Simulation summary

| formula | symmetry | case | measured | theory | result |
|---|---|---|---|---|---|
| TaV2Nb2Si10 | I4/mmm | at 7.5 GPa | - | DFT-r2SCAN | a-axis length 3.166 Å; cell length c 39.78 Å; volumetric mass density 6.244 g/cc; avg. NN distance r_NN 2.541 Å; shortest V–X distance (X in the first shell) 2.516 Å; longest V–neighbour distance in the first coordination sphere 2.561 Å |
| LaSH | P-6m2 | at 3 GPa | - | DFT-HSE06 | a-axis length 3.953 Å; cell length c 3.887 Å; volumetric mass density 5.429 g/cc; avg. NN distance r_NN 2.521 Å; shortest H–X distance (X in the first shell) 2.282 Å; longest H–neighbour distance in the first coordination sphere 2.282 Å |
| Ba3ZrTi2O9 | Pmm2 | at 1.5 GPa | - | DFT-r2SCAN | a-axis length 4.067 Å; unit cell dimension b 12.07 Å; cell length c 4.137 Å; volumetric mass density 6.074 g/cc; avg. NN distance r_NN 2.122 Å; shortest Zr–X distance (X in the first shell) 2.033 Å |
| Ag2SnSiTe4 | P1 | +4.5% uniaxial strain along [010] | - | DFT-PBEsol | a-axis length 6.918 Å; unit cell dimension b 7.346 Å; cell length c 9.546 Å; volumetric mass density 6.000 g/cc; avg. NN distance r_NN 2.627 Å; shortest Te–X distance (X in the first shell) 2.475 Å |
| Pb2SnSSe2 | Imm2 | - | - | DFT-r2SCAN | a-axis length 4.277 Å; unit cell dimension b 6.059 Å; cell length c 12.94 Å; volumetric mass density 7.162 g/cc; avg. NN distance r_NN 2.939 Å |
| K2PdS2 | Immm | - | - | DFT-r2SCAN | a-axis length 3.614 Å; unit cell dimension b 7.141 Å; cell length c 9.373 Å; volumetric mass density 3.415 g/cc; avg. NN distance r_NN 2.729 Å; smallest separation between any palladium atom and another atom 2.381 Å |
| Cs2CoF5 | P4/mmm | - | - | DFT-r2SCAN | a-axis length 6.521 Å; cell length c 4.027 Å; volumetric mass density 4.070 g/cc; avg. NN distance r_NN 2.205 Å |
| MnFeZrGe2 | I-4m2 | - | - | DFT-PBEsol | a-axis length 3.745 Å; cell length c 10.54 Å; volumetric mass density 7.807 g/cc; avg. NN distance r_NN 2.464 Å; shortest Fe–X distance (X in the first shell) 2.352 Å; longest Fe–neighbour distance in the first coordination sphere 2.648 Å |
| Mo2V2STe7 | P3m1 | +1% uniaxial strain along [0001] | - | rev-vdW-DF2 | a-axis length 3.504 Å; cell length c 27.51 Å; volumetric mass density 6.922 g/cc; avg. NN distance r_NN 2.662 Å; shortest Mo–X distance (X in the first shell) 2.726 Å; longest Mo–neighbour distance in the first coordination sphere 2.728 Å |
| La12AlSn3 | P4/mmm | - | - | DFT-r2SCAN | a-axis length 5.030 Å; cell length c 20.15 Å; volumetric mass density 6.677 g/cc; avg. NN distance r_NN 3.547 Å |
| CaZrSeO6 | P312 | -0.8% biaxial strain in the (11-20) plane | - | DFT-HSE06 | a-axis length 5.176 Å; cell length c 4.919 Å; volumetric mass density 4.426 g/cc; avg. NN distance r_NN 1.892 Å; shortest O–X distance (X in the first shell) 1.791 Å; longest O–neighbour distance in the first coordination sphere 1.797 Å |
| CdSn2S3 | I4/mmm | I4mm order | - | r2SCAN+rVV10 | a-axis length 4.051 Å; cell length c 16.98 Å; volumetric mass density 5.317 g/cc; avg. NN distance r_NN 2.662 Å |
| Ti3Ni3PtBi4 | Cm | - | - | DFT-r2SCAN | a-axis length 8.635 Å; unit cell dimension b 8.670 Å; cell length c 7.358 Å; volumetric mass density 9.973 g/cc; avg. NN distance r_NN 2.568 Å; conventional unit cell angle β 125.3 degrees |
| Ta6O | C2/m | at 6 GPa | - | DFT-r2SCAN | a-axis length 9.327 Å; unit cell dimension b 11.18 Å; cell length c 5.071 Å; volumetric mass density 16.39 g/cc; avg. NN distance r_NN 2.260 Å; shortest O–X distance (X in the first shell) 2.174 Å |
| LaSO | Cmce | -1.2% biaxial strain in the (010) plane | LaSO (Cmce): a = 13.215, b = 5.943, c = 5.938 Å (diffraction, on the paper's own axes) | DFT-r2SCAN | a-axis length 13.10 Å; unit cell dimension b 5.997 Å; cell length c 5.868 Å; volumetric mass density 5.389 g/cc; avg. NN distance r_NN 2.281 Å; shortest S–X distance (X in the first shell) 2.088 Å |
| MnCo2InN | P4/mmm | +0.8% uniaxial strain along [001] | - | DFT-PBEsol | a-axis length 3.829 Å; cell length c 3.830 Å; volumetric mass density 8.920 g/cc; avg. NN distance r_NN 2.073 Å; shortest N–X distance (X in the first shell) 1.914 Å; longest N–neighbour distance in the first coordination sphere 1.915 Å |
| Hf3NbRh12 | Im-3m | at 2 GPa | - | DFT-r2SCAN | a-axis length 7.782 Å; volumetric mass density 13.13 g/cc; avg. NN distance r_NN 2.737 Å; shortest Rh–X distance (X in the first shell) 2.733 Å; longest Rh–neighbour distance in the first coordination sphere 2.770 Å; change in cell volume -0.786 % |
| AgIn5 | Cmmm | - | - | DFT-r2SCAN | a-axis length 4.547 Å; unit cell dimension b 14.06 Å; cell length c 4.560 Å; volumetric mass density 7.771 g/cc; avg. NN distance r_NN 3.196 Å |
| Ag2MnGeO5 | P4/nmm | - | - | PBE+U | a-axis length 6.704 Å; cell length c 5.391 Å |
| CsRbK2Cl4 | P2/m | - | - | DFT-HSE06 | a-axis length 8.075 Å; unit cell dimension b 4.656 Å; cell length c 8.114 Å; volumetric mass density 2.529 g/cc; avg. NN distance r_NN 3.244 Å; conventional unit cell angle β 109.3 degrees |
| TiNb2Si3Ge3 | C2 | - | - | DFT-r2SCAN | a-axis length 4.853 Å; unit cell dimension b 8.433 Å; cell length c 6.680 Å; volumetric mass density 6.509 g/cc; avg. NN distance r_NN 2.612 Å; conventional unit cell angle β 90.14 degrees |
| Sc4PtNi2Ga | R-3m | - | - | DFT-r2SCAN | a-axis length 4.567 Å; cell length c 22.54 Å; volumetric mass density 6.877 g/cc; avg. NN distance r_NN 2.763 Å |
| Hf2Ti3CN4 | I4mm | -1% biaxial strain in the (110) plane | - | DFT-PBEsol | a-axis length 3.074 Å; cell length c 21.62 Å; volumetric mass density 9.243 g/cc; avg. NN distance r_NN 2.093 Å; shortest C–X distance (X in the first shell) 2.073 Å; longest C–neighbour distance in the first coordination sphere 2.189 Å |
| Ga2B4As3Sb3 | P3m1 | - | - | DFT-r2SCAN | a-axis length 3.758 Å; cell length c 18.57 Å; volumetric mass density 5.650 g/cc; avg. NN distance r_NN 2.233 Å |
| Hf3VCo4 | P4/mmm | - | - | DFT-PBEsol | a-axis length 3.070 Å; cell length c 12.13 Å; volumetric mass density 11.95 g/cc; avg. NN distance r_NN 2.629 Å; shortest V–X distance (X in the first shell) 2.536 Å; longest V–neighbour distance in the first coordination sphere 2.536 Å |
| MgZnSSe | R3m | - | - | DFT-PBEsol | a-axis length 3.996 Å; cell length c 19.54 Å; volumetric mass density 3.700 g/cc; avg. NN distance r_NN 2.384 Å |
| P2-sodium cobalt oxide | P6_3/mmc | - | - | DFT-PBEsol | a-axis length 2.886 Å; cell length c 10.34 Å; volumetric mass density 5.073 g/cc; avg. NN distance r_NN 2.025 Å |
| Zn6S2Te3Se | P1 | at 2 GPa | - | DFT-HSE06 | a-axis length 7.045 Å; unit cell dimension b 7.062 Å; cell length c 7.062 Å; volumetric mass density 5.312 g/cc; avg. NN distance r_NN 2.418 Å; shortest S–X distance (X in the first shell) 2.319 Å |
| Mg2SiGeP2As2 | C2 | C2 order with 67% unlike pairs | - | DFT-HSE06 | a-axis length 8.235 Å; unit cell dimension b 10.64 Å; cell length c 5.790 Å; volumetric mass density 3.318 g/cc; avg. NN distance r_NN 2.364 Å |
| BaCuAg2In | I4mm | +1.5% uniaxial strain along [001] | - | DFT-r2SCAN | a-axis length 4.923 Å; cell length c 10.08 Å; volumetric mass density 7.221 g/cc; avg. NN distance r_NN 2.821 Å; shortest Cu–X distance (X in the first shell) 2.646 Å; longest Cu–neighbour distance in the first coordination sphere 2.669 Å |
| PtPd3Ge2Si2 | P4mm | - | - | DFT-PBEsol | a-axis length 3.414 Å; cell length c 10.15 Å; volumetric mass density 10.05 g/cc; avg. NN distance r_NN 2.475 Å |
| Ni4Sn3Sb | Pmm2 | - | - | DFT-r2SCAN | a-axis length 3.946 Å; unit cell dimension b 5.044 Å; cell length c 6.840 Å; volumetric mass density 8.692 g/cc; avg. NN distance r_NN 2.553 Å |